Within PBE+D3(BJ), TiMo2ReS8 [Imm2] (+1% uniaxial strain along [100]) is found to have a V/N of 17.4 Å³/atom. Within vdW-DF2, anatase-type O₂Sn [I4₁/amd] (with the lattice vectors of ZrO₂) (remark: doubtful: the gap is so narrow that the bands may be inverted) is found to have a mh* (harmonic average over directions) of 5.115 m0. Li₂MgMn₃O₈ [R3̄m] ([0001] axis strained uniaxially by -2.4%) was studied in GGA-PBEsol, where its total magnetic moment per atom equals 0.64 μB/atom. In experiments on Li2MgMn3O8 (P4332), the net moment is 0.643 μB/atom (roughly, at 1.8 K, by magnetisation measurements, on a polycrystal). Within r²SCAN, Ba₂NbO₆Sc [P4/mmm] ((001) biaxial strain, ε = -1.6%) is found to have a strain along the (001) plane normal of 1.052 %. Within SevenNet-0 (machine-learned potential), AuGa₂Pb₂ [Aea2] (remark: without LO-TO splitting) is found to have a top zone-centre optical mode of 140 1/cm. Within GFN1-xTB (tight binding), As₂Ga₂In₃P₃ [Imm2] (remark: without LO-TO splitting) is found to have a top zone-centre optical mode of 354 1/cm. CdMgO₃Zn [P3m1] ([11̄00] axis strained uniaxially by +1.5%) was studied in PBE+D3(BJ), where its conduction-band effective mass equals 0.19 m0. AlBP₂ [P6̄m2] was studied in PBE+D3(BJ), where its theoretical density equals 2.119 g cm⁻³, its mean nearest-neighbor separation equals 2.094 Å, its lattice parameter along the a axis equals 3.628 Å, its lattice constant c equals 6.857 Å and its mean distance d_avg of the 3 nearest atoms from the P site equals 2.094 Å. Within MACE-MPA-0 (machine-learned potential), S₂SeSn₄Te [I4̄m2] (remark: without LO-TO splitting) is found to have a top zone-centre optical mode of 172 1/cm. D022 Al₃Ta [I4/mmm] was studied in EAM (force field) (remark: without LO-TO splitting), where its top zone-centre optical mode equals 277 1/cm. Within GGA-PBE, GeN₄Sn₂ [P2₁/m] ((001) biaxial strain, ε = +3%) is found to have a longest N bond length in the first coordination shell of 2.087 Å and a strain along the (001) plane normal of -3.052 %. BrNNaTi [R3m] ((112̄0) biaxial strain, ε = +2%) was studied in GGA-PBEsol, where its total magnetic moment per atom equals 0.24 μB/atom.